formula, symmetry, system, functional, cell volume per atom [Å3/atom], expt.
Ru2Ni2SiGe, "P3m1, no. 156", -, PBE, 12.6, -
hafnium titanium vanadium oxide (HfTi2VO8), "Pm, no. 6", -, r2SCAN, 10.8, -
NaHZnP2O7, P-1, +1.5% uniaxial strain along [100], PBE, 11.4, unstrained NaHZnP2O7 (P-1): volume = 10.75 Å³/atom (diffraction)
zirconium oxide (ZrO2), "C2/m, no. 12", -, PET-OMat-S (machine-learned potential), 15.1, ZrO2 (P21/c): volume = 11.70 Å³/atom (diffraction)
SnSi3Ge4, "I-42m, no. 121", -, SevenNet-0 (machine-learned potential), 23.4, -
barium copper phosphide (BaCuP), "P63/mmc, no. 194", -, LDA, 22.1, -
Ga4AlP2As3, "R3m, no. 160", -0.75% biaxial strain in the (0001) plane, PET-OMat-S+D3(BJ) (machine-learned potential), 21.5, -
Al2GaBAs4, "P-42m, no. 111", +1.2% biaxial strain in the (001) plane, PBEsol, 20.6, -